Simulation summary

At the r²SCAN level, hexagonal ZrSiC2 (P63mc) (remark: without LO-TO splitting) shows an ω_max(Γ) of 844 cm-1.
At the PET-OMAD-S (machine-learned potential) level, hexagonal TaNbC2 (P-6m2) shows a cell volume per atom of 13 A^3/atom.
According to PBE, cubic CsRbSnI6 (F-43m) (remark: without LO-TO splitting) has an ω_max(Γ) of 150 cm-1.
According to LDA, Al5BN6 (P3m1) has a cell volume per atom of 10 A^3/atom.
At the r²SCAN level, vacancy-ordered double perovskite Cs2TiCl6 (P = 6 GPa) shows a cell volume per atom of 24 A^3/atom. In experiments on Cs2TiCl6 (Fm-3m) at ambient pressure, the volume is 29.64 Å³/atom (diffraction).
At the PBE level, monoclinic InGaTeSe (P2/m) (uniaxial strain ε = +0.8% along [001]) shows an average DOS within approximately ±0.4 eV of the Fermi level of 0.390 states/eV per atom, a strain energy of 0.116 meV/atom and a σ_uniaxial (tensile > 0) of 0.268 GPa.
At the PBE level, hexagonal Pd3La3TlGa2 (P-6) shows an average DOS within approximately ±0.2 eV of the Fermi level of 0.736 states/eV per atom.
At the PBEsol level, trigonal TiGeSi2O8 (P3m1) (P = 5 GPa) shows a calculated minimum direct energy gap of 4.748 eV.
According to PBE+D3, AlBNSb (P-6m2) has a formation energy per atom of 0.3 eV/atom.
According to vdW-DF-cx, trigonal ZrSSe (P3m1) has a cell volume per atom of 23 A^3/atom.
At the optB88-vdW level, W2SeTe3 (P21/m) shows a cell volume per atom of 26 A^3/atom.
According to PBE, a two-dimensional structure of Hf2S3Se (uniaxial strain of +0.75% in the sheet plane, transverse to the shortest primitive vector) has a lateral strain ε_lat (in-plane) of -0.135 %.